Calculated properties

We ran r2SCAN+rVV10 on Cu2GeHgS2Se2 (space group C2) and found that its net magnetic moment μ is 0.00 μ_B/atom.

When a neutral Ga vacancy in CaAu2Ga (space group Pnma) (Ga-rich) is calculated with r2SCAN meta-GGA, the formation enthalpy is 1.24 eV.

We ran r2SCAN+rVV10 on As2Sn2Te5 (space group P-3m1) and found that its V/N is 29.6 Å3/atom.

We ran r2SCAN+rVV10 on AgBaSe3Y (space group Cmcm) and found that its V/N is 26.7 Å3/atom. In experiments on it, the volume is 26.36 Å³/atom (diffraction).

When Ga6Sc5Zr5 (space group Amm2) is calculated with r2SCAN meta-GGA, the V/N is 20.4 Å3/atom.

When As4Ga2MgSi (space group I-42m) is calculated with r2SCANh, the calculated Eg^dir is 1.69 eV, the calculated E_gap with SO coupling is 1.61 eV, the ρ_calc is 4.44 g/cc and the decomposition energy (negative if stable) is 15 meV atom⁻¹.

We ran r2SCAN meta-GGA on Ce2OsSi (space group R3m) and found that its ΔEf is -0.52 eV per atom.

We ran r2SCAN+rVV10 on I2PbTb2 (space group P-3m1) and found that its shear modulus is 14 GPa and its E is 36 GPa.